{"formula": "Sn7Se6Te", "sg": "C2/m", "xc": "r²SCAN", "remark": "doubtful: it includes the strain energy of another functional's geometry", "E_f [eV atom⁻¹]": -0.39}
{"formula": "KCu2PBr", "sg": "I4mm", "case": "at 2 GPa", "xc": "GGA-PBE", "electronic density of states near the Fermi level (within about 0.2 eV) [states/eV per atom]": 0.257}
{"formula": "GeCrTe3", "case": "sheet", "xc": "TPSS", "electron effective mass [m₀]": 0.62}
{"formula": "SiTi", "sg": "I-4m2", "xc": "GGA-PBEsol", "atomic volume [A^3/atom]": 15.6}
{"formula": "ZrTa2NbN4", "sg": "P3m1", "xc": "GGA-PBE", "unit-cell parameter a [angstrom]": 3.225, "unit cell dimension c [angstrom]": 12.11, "mass density [g/cm^3]": 9.164, "mean nearest-neighbor separation [angstrom]": 2.013}
{"formula": "AlB3N4", "sg": "Imm2", "case": "at 3 GPa", "xc": "GFN1-xTB (tight binding)", "atomic volume [A^3/atom]": 9.9}
{"formula": "HfWFe2", "sg": "P4/mmm", "xc": "WC", "atomic volume [A^3/atom]": 14.2}
{"formula": "CdSbS2Br", "sg": "C2/m", "case": "-3% uniaxial strain along [100]", "xc": "GGA-PBEsol", "atomic volume [A^3/atom]": 23.6, "measured": "unstrained CdSbS2Br (C2/m): volume 24.56 Å³/atom (293 K, diffraction)"}
{"formula": "ThAu2Al2", "sg": "P4/nmm", "case": "+1.5% (110) biaxial strain", "xc": "TPSS", "electronic density of states near the Fermi level (within about 0.2 eV) [states/eV per atom]": 0.410, "elastic strain energy [meV atom⁻¹]": 5.397, "direction-averaged in-plane stress σip (positive for tension) [GPa]": 2.812}
{"formula": "NbPt2Se6", "sg": "C2/m", "case": "constrained to the NbPt2S6 lattice", "xc": "vdW-DF-cx", "theoretical bandgap [eV]": 0.00}
{"formula": "La2FeAlO6", "sg": "P4/mmm", "case": "at 6 GPa", "xc": "GGA-PBE", "electronic density of states near the Fermi level (within about 0.2 eV) [states/eV per atom]": 0.262, "spin polarization near EF [%]": -57.58}
{"formula": "GaAlNSb", "sg": "Pmm2", "xc": "SevenNet-0 (machine-learned potential)", "remark": "doubtful: it relaxed to a cell whose proportions differ from the given one's by over 8%", "min. optical phonon freq. at Γ (imag. as negative) [cm^-1]": 62.73}
{"formula": "PdCoOS", "sg": "R3m", "xc": "r²SCAN", "remark": "doubtful: it includes the strain energy of another functional's geometry", "E_f [eV atom⁻¹]": -0.64}
{"formula": "GaAlNAs", "sg": "Pmm2", "xc": "PET-OMAD-S (machine-learned potential)", "atomic volume [A^3/atom]": 16.1}
{"formula": "CuCo2InO4", "sg": "C2/m", "case": "+2% (001) biaxial strain", "xc": "GGA-PBEsol", "unit-cell parameter a [angstrom]": 12.61, "unit-cell parameter b [angstrom]": 2.900, "unit cell dimension c [angstrom]": 4.807, "mass density [g/cm^3]": 6.881, "mean nearest-neighbor separation [angstrom]": 1.952, "minimum distance from Cu to its nearest neighbors [angstrom]": 2.102}
{"formula": "BaNi2GeAs", "sg": "C2/m", "case": "-2% [010] uniaxial strain", "xc": "GGA-PBEsol", "electronic density of states near the Fermi level (within about 0.2 eV) [states/eV per atom]": 0.712, "elastic strain energy [meV atom⁻¹]": 2.122, "uniaxial stress (tension positive) [GPa]": -1.441}
{"formula": "AgBiPCl", "case": "free-standing 2D crystal, +2% equibiaxial in-plane strain", "xc": "GGA-PBEsol", "elastic strain energy [meV atom⁻¹]": 1.097, "average in-plane stress (tensile positive) [N/m]": 0.570}
{"formula": "Zr2CuZnSi4", "sg": "P-4m2", "xc": "GGA-PBEsol", "electronic density of states near the Fermi level (within about 0.2 eV) [states/eV per atom]": 0.150}
{"formula": "Sn2OF2", "sg": "C2/m", "xc": "r²SCAN", "theoretical bandgap [eV]": 2.60}
{"formula": "MnSn", "sg": "P2_13", "xc": "DFT-LDA", "net spin moment [μB per atom]": 1.20}
{"formula": "Ga5Al3P4As4", "sg": "R3m", "case": "-1% (10-10) biaxial strain", "xc": "MACE-MPA-0 (machine-learned potential)", "atomic volume [A^3/atom]": 21.9}
{"formula": "NiCdGa4Bi4", "sg": "C222", "case": "at 4.5 GPa", "xc": "r²SCAN", "electronic density of states near the Fermi level (within about 0.2 eV) [states/eV per atom]": 0.438}
{"formula": "Ni3Zn3Ge2", "sg": "Pm", "case": "+1% (001) biaxial strain", "xc": "GGA-PBEsol", "maximum first-shell bond length around nickel [angstrom]": 2.745, "strain along the (001) plane normal [%]": -1.198}
{"formula": "BaTi2Mn2O9", "sg": "Pmmn", "xc": "PBE+U", "net spin moment [μB per atom]": 0.43}